hexagonal-diamond Ge, +2.4% (10-10) biaxial strain; PET-OMat-S (machine-learned potential); volume per atom: 25 A^3/atom; vs experimental value: unstrained Ge (Fd-3m): volume = 22.64 Å³/atom (298 K, diffraction)
Se₄SnZr, two-dimensional structure, lattice fixed to that of ZrSnS₄; revPBE; average DOS within approximately ±0.2 eV of the Fermi level: 0.215 states/eV per atom
rhombohedral C₂FeMnO₆ (space group R-3), +3% biaxial strain in (0001), no Poisson relaxation; DFT-PBE; mean nearest-neighbour distance: 1.491 Å; shortest center-to-vertex distance in the O coordination polyhedron: 1.303 Å; longest O–neighbour distance in the first coordination sphere: 1.303 Å
monoclinic ordered TiGe₀.₅Si₁.₅ (space group P2/c), +1% (001) biaxial strain; DFT-PBE; average DOS within approximately ±0.4 eV of the Fermi level: 0.369 states/eV per atom
orthorhombic Ba₃KO₁₂V₄ (space group Pmmm); PBE+U; maximum local spin moment: 1.240 μB
moissanite-6H (CSi), initially P63mc, polymorph 2; DFT (r2SCAN); average electronic part of the relative permittivity: 6.604; mean long-wavelength refractive index: 2.570; birefringence (n_e − n_o): 0.039; vs experimental value: electronic permittivity = 6.52 (6H), refractive index = 2.67 (α, 6H), size of the birefringence = 0.043 (6-layer polytype, at 589 nm, Thibault's sodium-light value)
monoclinic O₂W (space group P2₁/c), lattice fixed to that of TiO₂; DFT-PBE; calculated E_gap: 0.0 eV
orthorhombic O₃Sn₂Zn (space group Cmm2), P = 3 GPa; PBE0@PBE; calculated smallest direct gap: 2.080 eV